Simulation summary

PBE+D3(BJ) run on ordered WS1.5Se0.5 (space group Cm), external pressure of 2 GPa finished: mean atomic volume = 17.4 A^3/atom
GLLB-SC run on ordered GeS0.5Se0.5 (space group P2_1/m), -0.75% uniaxial strain parallel to [010] finished: hole eff. mass (directional harmonic avg.) = 1.101 m₀
GGA-PBEsol run on CoMoSi4 (space group R-3m) finished: crystal density = 5.293 g/cm^3, average nearest-neighbour interatomic distance = 2.305 Å, unit-cell edge length a = 3.617 Å, c-axis length = 22.20 Å, average distance from the Mo site to its 8 nearest neighbors = 2.607 Å
GGA-PBEsol run on FeGeSi (space group Ima2), +1.8% shear strain between [001] and [100] finished: magnetization M = 0.36 μB/atom
SevenNet-0+D3(BJ) (machine-learned potential) run on B2NP (space group Cm), +2.4% uniaxial strain along [001] finished: mean atomic volume = 9.3 A^3/atom
PET-OMAD-S (machine-learned potential) run on ordered Ga0.6In0.4Sb (space group R3m) finished: minimum optical phonon frequency ω_min at the Γ point (imaginary modes negative) = 26.94 1/cm
rev-vdW-DF2 run on cubic ruthenium tetroxide, ε_biax = +2.4% in the (111) plane finished: ΔE vs. the undeformed cell = 0.427 meV/atom, average of the two in-plane principal stresses (tension taken as positive) = 0.481 GPa
BLYP run on ReO3-type aluminium fluoride finished: calculated bandgap energy = 7.27 eV; vs experiment: AlF3 (R-3c): band gap = 11.0 eV (approximate value)
RPBE+D3 run on arsenic(III) sulfide, atomically thin sheet finished: ionisation energy = 5.52 eV
GGA-PBE run on DyNiSn (space group Pnma) finished: unit-cell edge length a = 7.135 Å, length of lattice vector b = 4.460 Å, c-axis length = 7.666 Å; vs experiment: a = 7.105, b = 4.453, c = 7.657 Å (single crystal, single-crystal XRD, on the paper's own axes)
PBE+D3(BJ) run on ReMoSe4 (space group P-6m2), external pressure of 3 GPa finished: N(E) within ~0.2 eV of EF = 0.484 states/eV per atom
rev-vdW-DF2 run on SnCdS2 (space group P4mm) (remark: doubtful) finished: N(E) within ~0.2 eV of EF = 0.139 states/eV per atom